* LaCuSb (P63mc), on the lattice of LaPtSb: GGA-PBEsol (remark: doubtful) resistivity from phonons at 300 K (in the basal plane) 107.5 μΩ cm, electron-phonon coupling constant λ 0.771
* PdNiAgIn₂ (P3m1), at 12 GPa: GGA-PBEsol resistivity from phonons at 300 K (in the basal plane) 7.074 μΩ cm, resistivity from phonons at 300 K (along c) 13.19 μΩ cm, electron-phonon coupling constant λ 0.329, electrons' mean free path at 300 K 11.62 nm
* Ta₂WMoP₄ (P-6m2): r²SCAN resistivity from phonons at 300 K (in the basal plane) 19.31 μΩ cm, resistivity from phonons at 300 K (along c) 13.66 μΩ cm, electron-phonon coupling constant λ 0.326, electrons' mean free path at 300 K 7.884 nm
* TaAgPtPd (I-4m2): r²SCAN resistivity from phonons at 300 K (in the basal plane) 40.19 μΩ cm, resistivity from phonons at 300 K (along c) 145.8 μΩ cm, electron-phonon coupling constant λ 0.644, electrons' mean free path at 300 K 3.432 nm
* SrSnP (P4/nmm): GGA-PBEsol resistivity from phonons at 300 K (in the basal plane) 26.17 μΩ cm, resistivity from phonons at 300 K (along c) 128.4 μΩ cm, electron-phonon coupling constant λ 0.481, electrons' mean free path at 300 K 7.461 nm; vs measured: electron–phonon coupling constant 0.55 (tetragonal CaGaN type, single crystal, by McMillan's formula, heat capacity with inverted McMillan formula)
* WRu (R3): GGA-PBEsol (remark: doubtful) resistivity from phonons at 300 K (in the basal plane) 279.2 μΩ cm, resistivity from phonons at 300 K (along c) 328.0 μΩ cm, electron-phonon coupling constant λ 1.557, electrons' mean free path at 300 K 1.033 nm
* Ir2Au (I4/mmm): r²SCAN resistivity from phonons at 300 K (in the basal plane) 14.01 μΩ cm, resistivity from phonons at 300 K (along c) 13.74 μΩ cm, electron-phonon coupling constant λ 0.412, electrons' mean free path at 300 K 7.000 nm
* Nb₂TiAu₂ (I4/mmm), using the Nb₂VAu₂ cell parameters: GGA-PBEsol resistivity from phonons at 300 K (in the basal plane) 26.80 μΩ cm, resistivity from phonons at 300 K (along c) 58.23 μΩ cm, electron-phonon coupling constant λ 0.572, electrons' mean free path at 300 K 3.510 nm
* AuCu₅ (P-62m): r²SCAN resistivity from phonons at 300 K (in the basal plane) 3.245 μΩ cm, resistivity from phonons at 300 K (along c) 3.220 μΩ cm, electron-phonon coupling constant λ 0.196, electrons' mean free path at 300 K 25.70 nm
* Y3Cu (P4/mmm): GGA-PBEsol resistivity from phonons at 300 K (in the basal plane) 46.58 μΩ cm, resistivity from phonons at 300 K (along c) 120.9 μΩ cm, electron-phonon coupling constant λ 0.662, electrons' mean free path at 300 K 2.457 nm
* Ta₄Nb₂C₃ (P3m1): r²SCAN resistivity from phonons at 300 K (in the basal plane) 18.43 μΩ cm, resistivity from phonons at 300 K (along c) 15.71 μΩ cm, electron-phonon coupling constant λ 0.203, electrons' mean free path at 300 K 15.61 nm
* HfNb₃V₂N₆ (P3m1): r²SCAN resistivity from phonons at 300 K (in the basal plane) 30.86 μΩ cm, resistivity from phonons at 300 K (along c) 69.48 μΩ cm, electron-phonon coupling constant λ 0.266, electrons' mean free path at 300 K 6.986 nm
* Ti₃Ru₂In₃ (P-62m): r²SCAN resistivity from phonons at 300 K (in the basal plane) 98.02 μΩ cm, resistivity from phonons at 300 K (along c) 53.27 μΩ cm, electron-phonon coupling constant λ 0.761, electrons' mean free path at 300 K 2.470 nm
* AlB2-type VB₂: r²SCAN resistivity from phonons at 300 K (in the basal plane) 9.180 μΩ cm, resistivity from phonons at 300 K (along c) 6.422 μΩ cm, electron-phonon coupling constant λ 0.314, electrons' mean free path at 300 K 9.533 nm; vs measured: resistivity 16 μΩ cm, resistivity 41 μΩ cm (295 K)
* TaMo₂C₃ (P-6m2): r²SCAN resistivity from phonons at 300 K (in the basal plane) 21.63 μΩ cm, resistivity from phonons at 300 K (along c) 60.02 μΩ cm, electron-phonon coupling constant λ 0.464, electrons' mean free path at 300 K 8.058 nm
* V₅W₄ (P-3m1): r²SCAN resistivity from phonons at 300 K (in the basal plane) 11.67 μΩ cm, resistivity from phonons at 300 K (along c) 14.16 μΩ cm, electron-phonon coupling constant λ 0.616, electrons' mean free path at 300 K 5.848 nm
* Mg₂Y₂Au₂AgZn (P-4m2), using the Mg₂Sc₂Au₂AgZn cell parameters: r²SCAN resistivity from phonons at 300 K (in the basal plane) 23.05 μΩ cm, resistivity from phonons at 300 K (along c) 23.57 μΩ cm, electron-phonon coupling constant λ 0.539, electrons' mean free path at 300 K 5.538 nm
* CaZn₂GaAl (I-4m2): r²SCAN resistivity from phonons at 300 K (in the basal plane) 9.373 μΩ cm, resistivity from phonons at 300 K (along c) 13.63 μΩ cm, electron-phonon coupling constant λ 0.385, electrons' mean free path at 300 K 11.70 nm
* Hf4AsGeN2 (P-6m2), on the lattice of Hf4AuGeN2: GGA-PBEsol resistivity from phonons at 300 K (in the basal plane) 17.67 μΩ cm, resistivity from phonons at 300 K (along c) 42.05 μΩ cm, electron-phonon coupling constant λ 0.442, electrons' mean free path at 300 K 7.078 nm
* YAu₂ (I4/mmm): r²SCAN resistivity from phonons at 300 K (in the basal plane) 12.39 μΩ cm, resistivity from phonons at 300 K (along c) 9.096 μΩ cm, electron-phonon coupling constant λ 0.222, electrons' mean free path at 300 K 15.21 nm
* MoNi₄ (I4/m): r²SCAN resistivity from phonons at 300 K (in the basal plane) 38.73 μΩ cm, resistivity from phonons at 300 K (along c) 26.49 μΩ cm, electron-phonon coupling constant λ 0.316, electrons' mean free path at 300 K 3.765 nm; vs measured: resistivity 48 μΩ cm (298 K)
* VMo (P4/mmm), 3 + 3 superlattice: GGA-PBEsol resistivity from phonons at 300 K (in the basal plane) 8.541 μΩ cm, resistivity from phonons at 300 K (along c) 14.48 μΩ cm, electron-phonon coupling constant λ 0.491, electrons' mean free path at 300 K 7.928 nm
* BaPdZn₂ (R3m): r²SCAN resistivity from phonons at 300 K (in the basal plane) 23.98 μΩ cm, resistivity from phonons at 300 K (along c) 69.09 μΩ cm, electron-phonon coupling constant λ 0.627, electrons' mean free path at 300 K 4.838 nm
* CaIrGaSi (R3m): r²SCAN resistivity from phonons at 300 K (in the basal plane) 18.20 μΩ cm, resistivity from phonons at 300 K (along c) 43.00 μΩ cm, electron-phonon coupling constant λ 0.581, electrons' mean free path at 300 K 5.629 nm